According to HSE06, Pb6S2SeTe3 [Pmmm] (-0.75% biaxial strain in the (001) plane) has a volume per atom of 31.0 A^3/atom. At the MACE-MPA-0 (machine-learned potential) level, Na2HgSiSSe3 [Cm] shows a volume per atom of 26.5 A^3/atom. At the r2SCAN level, CsRb2RhO4 [I-4m2] (-1% uniaxial strain along [001]) shows a volume per atom of 20.6 A^3/atom. At the r2SCAN+D3(BJ) level, C12H14N4O6Zn [P-1] (at 1 GPa) shows a volume per atom of 8.8 A^3/atom. Experimentally, C12H14N4O6Zn (P-1) at ambient pressure has a volume of 9.92 Å³/atom (293 K, diffraction).